DFT results

Crystal & Symmetry & Case & Theory & Remark & Volume per atom [Å³/atom] & measured \\
\hline
La2Mg3Cd5 intermetallic & Amm2, #38 & - & r2SCAN & - & 25.9 & - \\
Zn2SO4 & P2/c, #13 & +1.5% biaxial strain parallel to (001) & MACE-MPA-0+D3(BJ) (machine-learned potential) & - & 14.6 & - \\
Mg3Ir intermetallic & P63/mmc, #194 & - & r2SCAN & - & 18.3 & volume = 18.43 Å³/atom (diffraction) \\
SiC4 & R3m & -2% biaxial strain in the (0001) plane & MEAM (force field) & - & 6.9 & - \\
zinc cadmium gallium oxide ZnCdGa4O8 & F-43m, #216 & external pressure of 10 GPa & GFN1-xTB (tight binding) & doubtful: the cell isn't fully relaxed & 10.7 & - \\
body-centered cubic Au & - & - & PBEsol & doubtful & 17.0 & Au (Fm-3m): volume = 16.96 Å³/atom (diffraction) \\
Bi & Im-3m, #229 & - & PET-OMat-S (machine-learned potential) & - & 32.5 & Bi (R-3m): volume = 35.39 Å³/atom (diffraction) \\
potassium tantalum vanadium oxide K2TaVO6 & P4/mmm, #123 & external pressure of 10 GPa & PBE & - & 11.7 & - \\
strontium zirconium titanium oxide Sr2ZrTiO6 & Fm-3m, #225 & - & PET-OMat-S (machine-learned potential) & - & 13.3 & - \\
LaTiAl4 intermetallic & P6/mmm, #191 & +4.5% uniaxial deformation along [11-20] & PET-MAD-S 1.6 (machine-learned potential) & - & 20.7 & - \\
tantalum niobium carbide Ta2NbC3 & P-3m1, #164 & - & MACE-MPA-0 (machine-learned potential) & - & 11.3 & - \\
magnesium cadmium selenide MgCdSe2 & P3m1, #156 & ordered P3m1 structure with 38% unlike-atom pairs & PBE & - & 28.3 & - \\
CuAu-ordered GaAlAs2 & P-4m2 & - & PBEsol & - & 23.4 & - \\
rock-salt BaS & Fm-3m & at 1 GPa & revTPSS & - & 32.3 & BaS (Fm-3m) at ambient pressure: volume = 32.58 Å³/atom (diffraction) \\
Hf3S4Se2 & P-3m1, #164 & - & SevenNet-0+D3(BJ) (machine-learned potential) & - & 22.2 & - \\
SnGeGaSb3Te8 & Pm, #6 & - & PBE+D3(BJ) & - & 28.9 & - \\